Computed values

Calculations on W3Ru (Pm-3m) with HISS yield a calculated electronic band gap of 0.00 eV.
With HSE12, we obtain for L12 NbRh3 (biaxially strained by +3% in the (110) plane) a calculated electronic band gap of 0.00 eV.
Calculations on Ag5 Cu1 Pt2 (I4/mmm, no. 139) with r²SCAN yield a calculated electronic band gap of 0.00 eV.
Calculations on Al1 Ga2 N1 P2 (P3m1, no. 156) with PBEsol+D3 yield a calculated electronic band gap of 0.00 eV.
With PBEsol+DMFT, we obtain for Ba1 Ir1 P2 Rh1 (I-4m2, no. 119) a calculated electronic band gap of 0.00 eV.
Calculations on In1 S1 Si1 Te2 (C2, no. 5) with rVV10 yield a calculated electronic band gap of 0.25 eV.
Calculations on Al9 Sc1 Zr2 (P-3m1, no. 164) with MS-B86bl yield a calculated electronic band gap of 0.00 eV.
Calculations on Pt1 S2 Se2 Sn1 (P-3m1, no. 164) with HSEsol yield a calculated electronic band gap of 0.75 eV.
Calculations on As1 Sb1 Sr1 (P3m1, no. 156) (at the lattice parameters of BaSbAs) with AM05 yield a calculated electronic band gap of 0.00 eV.
With HISS, we obtain for Cd1 I6 Pb2 (C2/m, no. 12) (at the lattice parameters of MgPb2I6) a calculated electronic band gap of 3.03 eV.
Calculations on Al1 In1 Sb2 (P-4m2, no. 115) (under 3 GPa) with LDA yield a calculated electronic band gap of 0.61 eV.
Calculations on Pb3SnSe3Te (R3m) with B1WC yield a calculated electronic band gap of 0.76 eV.
With HSE06, we obtain for Na3LuO3 (Pm-3m) a calculated electronic band gap of 3.13 eV.
Calculations on Mn4Ni4BiSb3 (P-43m) with TM yield a calculated electronic band gap of 0.00 eV.
Calculations on Ag2CdSnS4 (I-42m) with B1WC yield a calculated electronic band gap of 1.20 eV.
With HSE06, we obtain for Fr1 H2 Pt1 (Cmcm, no. 63) a calculated electronic band gap of 0.00 eV.
With optPBE-vdW, we obtain for Hf1 Pt1 Se6 Zr1 (P3m1, no. 156) (biaxially strained by +1% in the (0001) plane) a calculated electronic band gap of 0.23 eV.
Calculations on Li1 S1 Tl1 (P3m1, no. 156) (under +2.25% shear between [0001] and [1-100]) with r²SCAN yield a calculated electronic band gap of 1.64 eV.
With PBEsol+SOC, we obtain for Al3 Cu1 Y2 (P3m1, no. 156) a calculated electronic band gap of 0.00 eV.
Calculations on Ga1 In1 N2 (R-3m, no. 166) (under 1.5 GPa) with HSE06 yield a calculated electronic band gap of 1.75 eV. Experiment gives In0.5Ga0.5N (alloy, wurtzite, P63mc) a band gap of 1.75 eV (film, 295 K, optical absorption).
With M06, we obtain for K2PtS2 (Immm) a calculated electronic band gap of 3.48 eV.
With LDA, we obtain for antimonselite (Sb2Se3) (uniaxial [001] strain of +2%) a calculated electronic band gap of 0.78 eV. Measurements on unstrained Sb2Se3 (orthorhombic, Pnma) find a band gap of 1.2 eV (0 K, approximate).
Calculations on Li1 Mg3 O4 Tl1 (Cm, no. 8) with HSE06 yield a calculated electronic band gap of 3.87 eV.
Calculations on Mg2Mn2SeTe3 (P-4m2) (on the lattice of Mg2Zn2SeTe3) with HSE06 yield a calculated electronic band gap of 1.95 eV.